Q: What does PBEsol give for beta-Cu₂P₂O₇?
A: The average volume per atom is 11.1 A^3/atom.
Experimentally, it has a volume of 10.91 Å³/atom (diffraction).